DFT results

compound; symmetry; system; experiment; theory; remark; result
HgMnSSe; R3m; -; -; PET-OMat-S (machine-learned potential); -; "Hill-averaged shear modulus GH 7.45 GPa; Young's modulus (Voigt–Reuss–Hill average) 19.46 GPa; C11 61.86 GPa; C12 15.88 GPa; C13 6.64 GPa; C33 12.80 GPa"
NaLaTi2O6; Pmm2; -; -; MACE-MPA-0 (machine-learned potential); -; "Hill-averaged shear modulus GH 72.17 GPa; Young's modulus (Voigt–Reuss–Hill average) 185.5 GPa; VRH Poisson's ratio 0.285; polycrystalline longitudinal sound velocity 7.002 km s⁻¹; shear sound speed (polycrystalline) 3.839 km s⁻¹; θD^el 556.7 K"
AlN; F-43m; -; "AlN (P63mc): shear modulus 137 GPa (ceramic, 298 K, hot-pressed); AlN (phase not stated): Young's modulus 310 GPa (ceramic, liquid-phase sintered)"; DFT-r2SCAN; -; "Hill-averaged shear modulus GH 134.0 GPa; Young's modulus (Voigt–Reuss–Hill average) 332.1 GPa; C11 311.3 GPa; C12 163.2 GPa; C44 199.1 GPa"
Al3PAs2; P3m1; -; -; GFN1-xTB (tight binding); -; "Hill-averaged shear modulus GH 31.07 GPa; Young's modulus (Voigt–Reuss–Hill average) 80.95 GPa; C11 117.8 GPa; C12 47.95 GPa; C13 39.49 GPa; C33 125.9 GPa"
Hg₂MgTe₈Zn₅; P3m1, trigonal; -; -; PET-MAD-S 1.6 (machine-learned potential); -; "Hill-averaged shear modulus GH 18.89 GPa; Young's modulus (Voigt–Reuss–Hill average) 49.42 GPa; C11 68.57 GPa; C12 31.52 GPa; C13 24.95 GPa; C33 86.68 GPa"
zinc-blende Si₀.₅Ge₀.₅; F-43m, cubic; -; -; DFT (LDA); -; "Hill-averaged shear modulus GH 62.49 GPa; Young's modulus (Voigt–Reuss–Hill average) 150.9 GPa; E − E(P-3m1) -5.51 meV atom⁻¹"
C₄N₂Ta₃Ti₃; P4mm, tetragonal; -; -; PET-OMat-S (machine-learned potential); -; "Hill-averaged shear modulus GH 167.2 GPa; Young's modulus (Voigt–Reuss–Hill average) 419.3 GPa; C11 501.6 GPa; C12 218.0 GPa; C13 136.0 GPa; C33 573.7 GPa"
LiH; Fm-3m; -; shear modulus 35.9 GPa (polycrystal, 298 K, 6Li isotope, ultrasound), Young's modulus 77.6 GPa (polycrystal, 298 K, 7Li isotope, ultrasound), C11 66.33 GPa (single crystal, 298 K, natural Li isotopes, adiabatic), C12 14.76 GPa (single crystal, 298 K, natural Li isotopes, adiabatic), C44 46.37 GPa (B1, single crystal, 298 K), Poisson's ratio 0.106 (isotropic average of measured elastic constants); PET-MAD-S 1.6 (machine-learned potential); -; "Hill-averaged shear modulus GH 42.05 GPa; Young's modulus (Voigt–Reuss–Hill average) 91.40 GPa; C11 76.86 GPa; C12 16.89 GPa; C44 52.73 GPa; VRH Poisson's ratio 0.087"
ordered In₀.₅Al₁.₅O₃; R-3, rhombohedral; -; -; MACE-MPA-0 (machine-learned potential); -; "Hill-averaged shear modulus GH 101.8 GPa; Young's modulus (Voigt–Reuss–Hill average) 262.2 GPa; C11 376.8 GPa; C12 154.3 GPa; C13 110.7 GPa; C33 356.1 GPa"
EuGe₂Pd₂; P4/nmm, tetragonal; -; -; PET-OMat-S (machine-learned potential); -; "Hill-averaged shear modulus GH 23.53 GPa; Young's modulus (Voigt–Reuss–Hill average) 64.91 GPa; C11 118.2 GPa; C12 56.48 GPa; C13 88.23 GPa; C33 127.0 GPa"
In₂S₃; R-3m, rhombohedral; -; -; PBE+D3(BJ); -; "Hill-averaged shear modulus GH 23.82 GPa; Young's modulus (Voigt–Reuss–Hill average) 60.04 GPa; C11 114.3 GPa; C12 43.32 GPa; C13 18.64 GPa"
CdMg₃S₂Te₂; Cmm2, orthorhombic; -; -; SevenNet-0 (machine-learned potential); -; "Hill-averaged shear modulus GH 13.67 GPa; Young's modulus (Voigt–Reuss–Hill average) 36.89 GPa; VRH Poisson's ratio 0.349; polycrystalline longitudinal sound velocity 4.028 km s⁻¹; shear sound speed (polycrystalline) 1.938 km s⁻¹; θD^el 211.7 K"
ordered In₀.₂Al₀.₈P; R3m, rhombohedral; -; -; GFN1-xTB (tight binding); -; "Hill-averaged shear modulus GH 33.09 GPa; Young's modulus (Voigt–Reuss–Hill average) 85.62 GPa; C11 117.4 GPa; C12 47.08 GPa; C13 40.38 GPa; C33 132.8 GPa"
Si₅TaW₃; Cm, monoclinic; -; -; SevenNet-l3i5 (machine-learned potential); -; "Hill-averaged shear modulus GH 63.55 GPa; Young's modulus (Voigt–Reuss–Hill average) 173.6 GPa; VRH Poisson's ratio 0.366; polycrystalline longitudinal sound velocity 5.236 km s⁻¹; shear sound speed (polycrystalline) 2.409 km s⁻¹; θD^el 329.8 K"
Cu₂InO₄Sc; P-3m1, trigonal; -; -; DFT-PBEsol; -; "Hill-averaged shear modulus GH 41.63 GPa; Young's modulus (Voigt–Reuss–Hill average) 113.7 GPa; C11 196.1 GPa; C12 75.13 GPa; C13 109.4 GPa"
Mo₃N₇Ti₄; C2/m, monoclinic; -; -; PET-OMAD-S (machine-learned potential); -; "Hill-averaged shear modulus GH 125.7 GPa; Young's modulus (Voigt–Reuss–Hill average) 328.0 GPa; VRH Poisson's ratio 0.304; polycrystalline longitudinal sound velocity 7.903 km s⁻¹; shear sound speed (polycrystalline) 4.192 km s⁻¹; θD^el 656.9 K"
AgCoCu₆; P4/mmm, tetragonal; -; -; SevenNet-0 (machine-learned potential); -; "Hill-averaged shear modulus GH 34.70 GPa; Young's modulus (Voigt–Reuss–Hill average) 95.38 GPa; C11 156.4 GPa; C12 112.7 GPa; C13 113.8 GPa; C33 144.6 GPa"
ordered In₀.₈Al₀.₂N; R3m, rhombohedral; -; -; SevenNet-l3i5 (machine-learned potential); -; "Hill-averaged shear modulus GH 53.23 GPa; Young's modulus (Voigt–Reuss–Hill average) 141.1 GPa; C11 221.7 GPa; C12 97.33 GPa; C13 81.01 GPa; C33 253.0 GPa"
ScGa3O6; R3; -; -; MACE-MPA-0+D3(BJ) (machine-learned potential); -; "Hill-averaged shear modulus GH 77.96 GPa; Young's modulus (Voigt–Reuss–Hill average) 205.7 GPa; C11 330.1 GPa; C12 163.5 GPa; C13 117.3 GPa; C33 270.8 GPa"
CN₂Ti₃; C2/m, monoclinic; C2/m ordered phase; -; PET-OMAD-S (machine-learned potential); -; "Hill-averaged shear modulus GH 183.5 GPa; Young's modulus (Voigt–Reuss–Hill average) 449.6 GPa; Γ-point frequency of the computational cell's topmost phonon branch 709.6 cm^-1; energy relative to the C2/c ordering -0.440 meV atom⁻¹; VRH Poisson's ratio 0.225; polycrystalline longitudinal sound velocity 9.811 km s⁻¹"
ZnLa2O4; I4/mmm; -; -; MACE-MPA-0+D3(BJ) (machine-learned potential); -; "Hill-averaged shear modulus GH 60.16 GPa; Young's modulus (Voigt–Reuss–Hill average) 158.6 GPa; C11 237.4 GPa; C12 73.20 GPa; C13 106.7 GPa; C33 267.1 GPa"
rock-salt TaC; Fm-3m; at 3 GPa; "TaC (B1, Fm-3m) at ambient pressure: shear modulus 220 GPa (300 K); TaC (Fm-3m) at ambient pressure: Debye temperature 489 K (calorimetric, computed per mole of metal atoms only, low-temperature specific heat); TaC (face centered cubic, Fm-3m) at ambient pressure: Poisson's ratio 0.24"; DFT-PBEsol; doubtful; "Hill-averaged shear modulus GH 235.7 GPa; VRH Poisson's ratio 0.231; polycrystalline longitudinal sound velocity 6.758 km s⁻¹; shear sound speed (polycrystalline) 3.999 km s⁻¹; θD^el 595.3 K"
FePtNi6; Cmcm; -; -; PET-OMat-S (machine-learned potential); -; "Hill-averaged shear modulus GH 87.87 GPa; Young's modulus (Voigt–Reuss–Hill average) 228.2 GPa; VRH Poisson's ratio 0.299; polycrystalline longitudinal sound velocity 5.322 km s⁻¹; shear sound speed (polycrystalline) 2.852 km s⁻¹; θD^el 419.0 K"
wurtzite AlP; P6₃mc, hexagonal; -; AlP (zincblende, F-43m): Vickers hardness 9.4 GPa; DFT-r2SCAN; -; "Hill-averaged shear modulus GH 50.62 GPa; Young's modulus (Voigt–Reuss–Hill average) 128.1 GPa; energy relative to zinc blende 4.88 meV atom⁻¹; VRH Poisson's ratio 0.265; empirically estimated Vickers hardness 7.643 GPa"